formula  symmetry  system  method  remark  result  observed
lanthanum orthophosphate (LaPO₄)  P2₁/c  -  r²SCAN0  -  c33 194 GPa; c44 49.9 GPa; c66 50.0 GPa  -
tetragonal cadmium phosphide  -  -  GGA-PBE  -  mean atomic volume 24.4 Å³ per atom  Cd3P2 (Pn-3m): volume 22.25 Å³/atom (diffraction)
B1 zirconium monocarbide  -  -  r²SCAN  -  theoretical energy band gap 0.00 eV  -
Li₂SO₄·H₂O  P2₁  at the r2SCAN geometry  TASK  -  theoretical energy band gap 8.84 eV  -
orthorhombic strontium plumbate  -  -  rev-vdW-DF2  -  ΔE_f -1.88 eV atom⁻¹  formation enthalpy -949.4 kJ/mol, or -1.968 eV/atom (powder, 298.15 K, isoperibol solution calorimetry in 6M HCl)
lithium trivanadate (LiV₃O₈)  P2₁/m  -  vdW-DF3-opt2  -  cell parameter a 6.643 Å; length of lattice vector b 3.555 Å; length of lattice vector c 11.736 Å; lattice angle β 104.40 °  -
rubidium iron molybdate (RbFeMo₂O₈)  P3̄m1  -  RPBE  -  ΔE_f -1.84 eV atom⁻¹  -
wolframite-type magnesium tungsten oxide  P2/c  -  BLYP  the highest of several in any direction  ω_LO(Γ) 865 1/cm  -
Ba₂B₁₀O₁₇  P1̄  at the r2SCAN geometry  LC-ωPBE  -  theoretical min. direct gap 13.38 eV  -
EuMg₂Sb₂  P3̄m1  -  PBE0  -  cell parameter a 4.707 Å; length of lattice vector c 7.779 Å  a = 4.695, c = 7.724 Å (X-ray diffraction)
Yb₂CdS₄  Fd3̄m  -  r²SCANh  -  theoretical min. direct gap 1.19 eV  band gap 2.4 eV (powder, 300 K, optical)
CeOs4P12  Im-3  -  MS2  -  ΔE_f -0.57 eV atom⁻¹  -
cubic SrF2  Fm-3m  -  PBE0  -  cell parameter a 5.807 Å  a = 5.782 Å (C1 (fluorite or antifluorite type))
hafnium indium carbide MAX phase  -  -  BEEF-vdW  -  ΔE_f -0.67 eV atom⁻¹  -
bertrandite Be₄Si₂O₇(OH)₂  -  -  HSE06+D3  -  ΔE_f -2.60 eV atom⁻¹  -
TlInP₂Se₆  P1̄  -  LAK  -  mean atomic volume 29.3 Å³ per atom  volume 26.06 Å³/atom (175 K, diffraction)
calcium metavanadate (CaV₂O₆)  C2/m  -  HSE  it relaxed far from the starting structure  theoretical energy band gap 4.59 eV  -
silver(I) molybdate (Ag₂MoO₄)  Fd3̄m  -  BLYP  -  ion-clamped dielectric constant 4.79  -
SrBi2O6  P-31m  -  optB86b-vdW  -  ΔE_f -1.49 eV atom⁻¹  -
hcp cadmium metal  P6₃/mmc  -  PBE0  -  K_0 52 GPa  bulk modulus 44.8 GPa (isothermal, piston-cylinder compression)
Re₂C  P6₃/mmc  -  LDA  -  ΔE_f -0.12 eV atom⁻¹  -
AuGa2  Fm-3m  -  vdW-DF-cx  -  ΔE_f -0.21 eV atom⁻¹  -
pyrochlore lanthanum hafnium oxide  Fd3̄m  -  r²SCAN+rVV10  -  cohesive energy per atom 7.70 eV atom⁻¹  -
K₃SmGa₃B₁₂S₁₂I  P6₃22  -  LAK  -  ΔE_f -0.95 eV atom⁻¹  -
EuIr2Si2  I4/mmm  -  vdW-DF2  -  ΔE_f -0.82 eV atom⁻¹  -
diamond cubic silicon  -  -  OFR2  without LO-TO splitting  highest phonon wavenumber at q = 0 (without LO–TO splitting) 514 1/cm  highest zone-centre phonon 520.2 cm⁻¹ (diamond, single crystal, 298 K, Raman scattering)
zinc indium telluride (ZnIn₂Te₄)  I4̄  -  GGA-PBEsol  -  ΔE_f -0.32 eV atom⁻¹  -
distorted-rutile niobium dioxide  I4₁/a  -  GGA-PBE  -  c33 352 GPa; c44 84.0 GPa; c66 54.6 GPa  C33 388 GPa (low-temperature phase (distorted rutile), single crystal, low temperature), C44 94 GPa (low-temperature phase (distorted rutile), single crystal, low temperature), C66 57 GPa (low-temperature phase (distorted rutile), single crystal, low temperature)
PbFCl-type strontium fluoride chloride  -  -  HSE06+D3  -  effective isotropic shear modulus μ 29.0 GPa; orientation-averaged Young's modulus 74.3 GPa; aggregate Poisson's ratio 0.281; c11 96.3 GPa; c12 30.3 GPa; c13 43.0 GPa  C11 93.8 GPa (ultrasonic and Brillouin scattering), C12 29.6 GPa (ultrasonic and Brillouin scattering)
bismuthinite (bismuth trisulfide)  -  -  GGA-PBEsol  -  highest Γ phonon frequency (with NAC) 289 1/cm  -
danburite (CaSi₂B₂O₈)  -  -  HSEsol  -  theoretical min. direct gap 7.65 eV  -
Heusler Co₂TiSi  -  -  optB86b-vdW  -  net magnetic moment μ 0.50 μ_B/atom  saturation moment per atom 0.49 μB (L2_1 Heusler, 5 K, SQUID magnetometry)